Calculated properties

Crystal  Space group  Functional  Result  experimental value
rocksalt PbSe  -  r²SCANh  isotropic modulus of rigidity 30.4 GPa; Young's modulus (isotropic average) 76.5 GPa; aggregate Poisson's ratio 0.259; elastic stiffness c11 131 GPa; elastic stiffness c12 13.8 GPa; elastic stiffness c13 13.8 GPa  shear modulus 25.4 GPa, Young's modulus 65.2 GPa (rock salt, ultrasonic sound velocity), Poisson's ratio 0.291 (isotropic average of measured elastic constants), C11 124 GPa (cubic), C12 19.3 GPa (rock salt, 298 K)
Bi1 S2 Tl1  No. 166  r²SCAN0  E_form -0.46 eV/atom  -